Calculated properties

crystal & symmetry & system & theory & remark & mean atomic volume [Å^3/atom] & measured \\
\hline
potassium silver gold arsenide K₃Ag₂AuAs₂ & C2/m & - & GGA-PBEsol & - & 26.8 & - \\
ordered YSe₀.₂₅S₀.₇₅ & Cmmm & - & r²SCAN & - & 21.8 & - \\
Nb-Mo-Cu compound Nb₂MoCu & P4/mmm & - & DFT-LDA & - & 15.1 & - \\
cubic cadmium sulfide & F-43m & ε_[110] = +1%, uniaxial & Stillinger-Weber (force field) & - & 25.0 & unstrained CdS (F-43m): volume 24.81 Å³/atom (diffraction) \\
beta-oxygen & - & -2% equibiaxial strain in (0001) & SevenNet-0+D3(BJ) (machine-learned potential) & doubtful: it relaxed to a cell whose proportions differ from the given one's by over 8% & 18.7 & - \\
GeO₈Zr₃ & I-42m & - & N12 & - & 10.7 & volume 10.91 Å³/atom (diffraction) \\
AlB2-type magnesium diboride & P6/mmm & - & GGA-PBEsol & - & 9.5 & volume 9.68 Å³/atom (diffraction) \\
AlS & I4/mmm & - & DFT-LDA & - & 16.9 & - \\
InS₃Sb & Cmc2₁ & - & SevenNet-l3i5+D3(BJ) (machine-learned potential) & - & 23.7 & - \\
KYO2 & P63/mmc & at 10 GPa & GGA-PBEsol & - & 14.3 & - \\
Ni-Al-In compound Ni₅Al₂In & Cmmm & - & PET-OMat-S (machine-learned potential) & - & 12.6 & - \\
B8 magnesium telluride & - & ε_[1-100] = -0.5%, uniaxial & SCAN0 & - & 25.7 & unstrained MgTe (P63mc): volume 33.00 Å³/atom (diffraction) \\
Pd7Cu2 & C2/m & - & BEEF-vdW & - & 15.1 & - \\
AlGaMgS₃Se & P1 & - & r²SCAN & - & 22.9 & - \\
C₁₆H₄Cl₄N₄ & P-1 & under 4 GPa & r²SCAN+D3(BJ)-ATM & - & 10.6 & C16H4Cl4N4 (P-1) at ambient pressure: volume 12.89 Å³/atom (296 K, diffraction) \\
ZrRuSi & P-62m & +1.5% uniaxial strain along [11-20] & MACE-MPA-0 (machine-learned potential) & - & 16.2 & unstrained ZrRuSi (P-62m): volume 15.78 Å³/atom (diffraction) \\
Ru-Co-Ni compound Ru₆CoNi₃ & P4mm & -3.6% equibiaxial strain in (001) & PET-OMat-S (machine-learned potential) & - & 12.2 & - \\
CS2 & Pbcn & at 2 GPa & CHGNet 0.3.0+D3(BJ) (machine-learned potential) & doubtful: it relaxed to a cell whose proportions differ from the given one's by over 8% & 20.8 & - \\
hafnium silicide Hf₃Si₂ & P4/mbm & - & GGA-PBEsol & - & 17.6 & - \\
YCuO3 & R-3c & - & HSE12s & - & 10.5 & - \\
lithium titanium iodide Li₂TiI₆ & P-31m & - & vdW-DF-C09 & - & 30.1 & - \\
Ti-In compound Ti₅In₄ & I4/mmm & - & GGA-PBEsol & - & 18.5 & - \\
Pb2FeTaO6 & P4/mmm & - & DFT-LDA & not the ground state; doubtful & 11.9 & - \\
C22H18O2 & P-1 & at 4 GPa & SevenNet-l3i5+D3(BJ) (machine-learned potential) & - & 7.5 & C22H18O2 (P-1) at ambient pressure: volume 9.35 Å³/atom (100 K, diffraction) \\
V-Pt compound VPt₃ & Pm-3m & - & r²SCAN & - & 14.9 & volume 14.49 Å³/atom (diffraction) \\
GeMgO₂ & I4mm & - & HSE06+D3(BJ) & - & 14.2 & - \\
Ti-Mo compound Ti₃Mo₅ & Im-3m & - & GGA-PBEsol & - & 15.2 & - \\
C₅H₅NTe₃ & P-1 & - & PET-MAD-S 1.6+D3(BJ) (machine-learned potential) & - & 14.8 & - \\
Zr4Cu3 & I4/mmm & - & r²SCAN & - & 18.2 & - \\
W-Ru-Al compound WRu₅Al₄ & P4/mmm & - & r²SCAN & - & 13.6 & - \\
Hg3Zn3SSe5 & P3m1 & +1.2% biaxial strain in the (0001) plane & r²SCAN & - & 25.9 & - \\
Mg2Hg3S2Te3 & Imm2 & at 6 GPa & GAM & - & 24.3 & - \\